DFT results

* Mg2AuAs (Fm-3m): MACE-MPA-0 (machine-learned potential) incompressibility 68 GPa
* AlB2-type VB2 (P6/mmm): HSE06 mean atomic volume 8 Å³ per atom [experimental value: volume = 7.82 Å³/atom (diffraction)]